First-principles data

formula & space group & case & functional & remark & result & observed \\
\hline
ordered W$_{0.5}$Mo$_{0.5}$Te$_2$ & Cm, monoclinic & 2D sheet, 2-layer stack & HSE06@PBE & - & calculated E$_{gap}$ 1.4 eV & - \\
In$_2$AlGaAs$_2$Sb$_2$ & Pm, monoclinic & - & PBE & - & V/N 30 Å^3/atom & - \\
ordered Si$_{0.75}$Ge$_{0.25}$C & P$\bar{4}$3m, cubic & - & PET-OMAD-S (machine-learned potential) & - & V/N 11 Å^3/atom & - \\
Ta$_2$Nb$_3$CN$_4$ & I4/mmm, tetragonal & (110)-oriented surface, 6.6 Å thick film & PBE & - & work function 2.8 eV & - \\
CsCl-type CsH & Pm$\bar{3}$m, cubic & (110)-oriented surface, 16.3 Å thick film & HSE06 & - & calculated E$_g$ (direct) 3.483 eV & CsH (Fm-3m): band gap = 4.4 eV (at zero pressure) \\
NbSeTe & P$\bar{6}$m2, hexagonal & - & r²SCAN+rVV10 & doubtful & density of states N(E) averaged over approximately E$_F$ ± 0.4 eV 0.781 states/eV per atom & - \\
wurtzite CuH & - & (10$\bar{1}$0)-oriented surface, 4.9 Å thick film & PBEsol & - & surface formation energy 0.6 J m-2 & - \\
Ti$_2$CN & R$\bar{3}$m, rhombohedral & neutral N vacancy, pure-element reservoirs, 28-atom supercell & LDA & doubtful: it includes the strain energy of another functional's geometry & energy of formation 3.2 eV & - \\
monoclinic ordered Al$_{0.5}$In$_{0.5}$GaZnO$_{4}$ & C2/m & - & r²SCAN+D4 & - & V/N 11 Å^3/atom & - \\
Ti4Al2CN & P-3m1 & - & PBEsol & - & density of states N(E) averaged over approximately E$_F$ ± 0.2 eV 0.449 states/eV per atom & - \\
GeSi$_2$N$_4$ & P2$_1$/m, monoclinic & - & PET-OMat-S (machine-learned potential) & - & heat of formation -0.8 eV/atom & - \\
SiO$_2$ & Cc, monoclinic & (010)-oriented surface, 13.2 Å thick film & PBE & - & EA 4.9 eV & SiO2 (amorphous): electron affinity = 0.9 eV (300 K, approximate) \\
In$_6$Se$_5$S & Cm, monoclinic & 2D sheet, 1 layer thick & MACE-MPA-0+D3(BJ) (machine-learned potential) & - & heat of formation -0.5 eV/atom & - \\
Ge$_2$SiN$_4$ & Pm, monoclinic & N-site C (site 3 of 8), 1 of 16 replaced & HSE06@PBE & - & calculated widest gap in the density of states around E$_F$ 2.113 eV; calculated E$_{gap}$ (HOMO-LUMO) 2.032 eV; M$_{tot}$ per cell 1 Bohr magnetons; maximum spin magnetic moment on a single atom 0.243 Bohr magnetons & - \\
Co & Fm-3m & - & RPBE & - & V/N 11 Å^3/atom & volume = 11.17 Å³/atom (diffraction) \\
CdO & Fm-3m & - & PBEsol & - & density of states N(E) averaged over approximately E$_F$ ± 0.2 eV 0.045 states/eV per atom & - \\
3R-MoS2 & R3m & sheet, 4 layers & PET-OMAD-S+D3(BJ) (machine-learned potential) & - & cleaving energy 0.9 J m-2 & - \\
Si$_4$Ge$_3$C & P$\bar{4}$3m, cubic & - & PBE & - & density of states N(E) averaged over approximately E$_F$ ± 0.4 eV 0.093 states/eV per atom & - \\
Pt$_9$AuHg$_2$P$_2$ & Cmmm, orthorhombic & middle impurity pair & PBEsol & - & density of states N(E) averaged over approximately E$_F$ ± 0.4 eV 0.350 states/eV per atom; E(pair) − E(isolated defects) 0.033 eV & - \\
Zn$_3$SeTe$_2$ & Cm, monoclinic & - & PBEsol & - & a-axis lattice constant 15.55 Å; unit cell dimension b 4.189 Å; c 9.980 Å; ∠(a, c) of the conventional cell 105.8 ° & - \\
Cs$_2$TlInF$_6$ & Fm$\bar{3}$m, cubic & - & HSE06@PBE & - & calculated E$_{gap}$ 4.9 eV & - \\
Ta$_3$Mo$_3$N$_4$ & P4mm, tetragonal & - & PBE & - & calculated E$_{gap}$ 0.0 eV & - \\
Ru$_2$Co$_3$AgAl$_6$ & P$\bar{3}$m1, trigonal & - & PBE & - & heat of formation -0.5 eV/atom & - \\
In$_4$Al$_2$N$_4$AsP & Cm, monoclinic & - & LDA & - & V/N 17 Å^3/atom & - \\